First-principles data

Q: What does r²SCAN give for KCuCl2 [I-42d, tetragonal] (-0.75% biaxial strain in the (001) plane)?
A: The calculated band gap is 1.84 eV.

Q: What does MN12-SX give for CaAuAs [P-6m2] (+4.5% uniaxial strain along [1-100], other dimensions held)?
A: The calculated band gap is 0.00 eV.

Q: What does HISS+SOC give for MgRuPdIn [F-43m]?
A: The calculated band gap is 0.00 eV.

Q: What does OFR2 give for POBr [P4/nmm, tetragonal]?
A: The calculated band gap is 0.84 eV.

Task: estimate the r2SCAN+rVV10 result for ordered Ba0.5Sr0.5NbO3 [Fm-3m, cubic].
Answer: calculated band gap 0.00 eV

Task: estimate the PBEsol+DMFT result for Hf3Ru6InGa2 [Immm, orthorhombic].
Answer: calculated band gap 0.00 eV

Task: estimate the r²SCAN result for palmierite-type Ba3Nb2O8 [R-3m] (-0.8% biaxial strain in the (0001) plane).
Answer: calculated band gap 5.30 eV

Task: estimate the r²SCAN result for Li2CdSnS4 [I-42m, tetragonal] (-1.5% biaxial strain in the (001) plane).
Answer: calculated band gap 2.42 eV
In experiments on unstrained Li2CdSnS4 (orthorhombic, Pmn21), the band gap is 3.26 eV.

Q: What does r2SCANh give for CuGa3P2S2 [P-4m2, tetragonal]?
A: The calculated band gap is 1.71 eV.

Q: What does HISS give for RuNi2Zn3 [P4/mmm, tetragonal]?
A: The calculated band gap is 0.00 eV.

Task: estimate the HSE result for Sc5Al3N8 [P4mm].
Answer: calculated band gap 1.27 eV

Q: What does HSE give for Li2PbBr4 [C2/m, monoclinic]?
A: The calculated band gap is 3.90 eV.

Q: What does HISS give for CuAgTe4O10 [P-1, triclinic]?
A: The calculated band gap is 2.12 eV.

Q: What does LDA give for AgCuIn2Te4 [I-42m, tetragonal] (-2% biaxial strain in the (001) plane)?
A: The calculated band gap is 0.00 eV.

Q: What does LDA give for MgCdS2 [R3m]?
A: The calculated band gap is 1.81 eV.

Q: What does HSE give for LuZrN2 [R-3m, rhombohedral]?
A: The calculated band gap is 0.00 eV.

Q: What does GGA-PBEsol give for Zr6AlC [R-3, rhombohedral] (on the lattice of Zr6AlO)?
A: The calculated band gap is 0.00 eV.

Q: What does GGA-PBEsol give for Zr3TiPb2O4 [Amm2]?
A: The calculated band gap is 0.00 eV.

Q: What does HSE give for AlLaRu2Ge2 [P4mm]?
A: The calculated band gap is 0.00 eV.

Task: estimate the HSE12 result for InB3As2Sb2 [C2, monoclinic].
Answer: calculated band gap 0.85 eV

Task: estimate the HSE result for TiZr3Nb2N6 [P-6m2].
Answer: calculated band gap 0.00 eV

Q: What does r2SCAN+D3(BJ)-ATM+SOC give for Au3Cu [Cmmm, orthorhombic]?
A: The calculated band gap is 0.00 eV.
Experimentally, Au3Cu (ordered L1_2, Pm-3m) has a band gap of 0 eV (metallic, no gap).

Task: estimate the GLLB-SC result for 8H-silicon carbide (-0.5% biaxial strain in the (0001) plane).
Answer: calculated band gap 3.01 eV
Experiment gives unstrained SiC (8-layer polytype, P63mc) a band gap of 2.8 eV (optical).

Task: estimate the HSE result for InMnP [P4/nmm, tetragonal] (on the lattice of MgMnP).
Answer: calculated band gap 0.00 eV